[DFT (PBE)] corundum V2O3 (space group R-3c) (remark: doubtful): electronic DOS in a window of about ±0.2 eV centered on the Fermi energy = 0.257 states/eV per atom, spin polarisation near the Fermi level = 33.18 %
[HSE06@PBE] NaYS₂ (sodium yttrium sulfide) (space group R-3m, No. 166), (11-20) surface, 8.0 Å thick film: calculated direct band gap = 3.599 eV
[MACE-MPA-0+D3(BJ) (machine-learned potential)] karrooite (magnesium dititanate) (space group Cmcm, No. 63): formation energy per atom = -3.2 eV/atom [experiment: formation enthalpy -3.251 eV/atom (298 K, NIST-JANAF thermochemical tables)]
[r2SCAN+rVV10] AgAuCu₂In₈ (space group P422, No. 89) (remark: doubtful: it includes the strain energy of another functional's geometry): enthalpy of mixing ΔH_mix from the I422 end members AgCuIn₄ and AuCuIn₄ = -1.223 meV per atom
[r2SCAN meta-GGA] β-gallium nitride, substitutional As on the N site (As_N), 1-in-27 replacement: calculated largest energy gap near the Fermi level = 1.457 eV, calculated energy separation between the highest filled and lowest empty states = 1.457 eV [experiment: undoped GaN (zincblende, F-43m): band gap 3.28 eV]
[DFT-LDA] CaF₄Zn (space group I4₁/a, No. 88), (001) surface, 5.6 Å thick film: calculated bandgap energy = 4.9 eV
[DFT (PBE)] monoclinic hafnium oxide (space group P2₁/c, No. 14), substitutional La on the Hf site (La_Hf), 1-in-8 replacement: net spin magnetisation per cell = 1 μB, largest on-site spin moment = 0.161 μB
[DFT (PBE)] TaNb5N6 (space group Pmm2), Hf substituting for Nb (site 3 of 3), 10% Hf: length of lattice vector a = 2.964 Å, unit-cell parameter b = 8.649 Å, length of lattice vector c = 5.136 Å, average bond length at the dopant site (6 nearest neighbors) = 2.269 Å, per-atom volume change ΔV/V0 = 0.821 %
[DFT (PBE)] Al₇Ni (space group P-1, No. 2), neutral Ni vacancy (V_Ni), 32-atom supercell, Al-rich conditions (remark: doubtful: it includes the strain energy of another functional's geometry): defect formation enthalpy ΔHf = 0.7 eV
[DFT (PBEsol)] Al6SbAs5 (space group P31m), (10-10) surface, 18.3 Å film: ionization energy = 5.2 eV
[EAM (force field)] FePt2Ni (space group Pmmm): Hill-averaged shear modulus GH = 55.10 GPa, VRH-averaged elastic modulus E = 152.1 GPa, Poisson's ratio νH in the Hill approximation = 0.380, longitudinal acoustic velocity (polycrystalline average) = 4.161 km s⁻¹, transverse sound velocity vt of the polycrystalline aggregate = 1.829 km s⁻¹, elastic-constant Debye temperature TD = 263.3 K
[DFT (PBEsol)] O₄SnTi (space group Cmmm, No. 65), (100) surface, 10.0 Å thick film: E_vac − E_CBM = 6.7 eV
[DFT (PBE)] BNa₂O₃Rb (space group Pmmn, No. 59): static dielectric constant κ = 7
[DFT (PBEsol)] AlNa₃P₂ (space group C2/c, No. 15): length of lattice vector a = 9.036 Å, unit-cell parameter b = 13.17 Å, length of lattice vector c = 6.013 Å
[r2SCAN+SOC] PbPdRuZn (space group P4mm, No. 99), (110) surface, 11.4 Å thick film (remark: doubtful: it includes the strain energy of another functional's geometry): surface energy γ = 0.8 J m-2
[r2SCAN meta-GGA] LaC₂ (lanthanum dicarbide), (001) film, thickness ~13 Å, I replacing the outermost C atoms: WF = 2.8 eV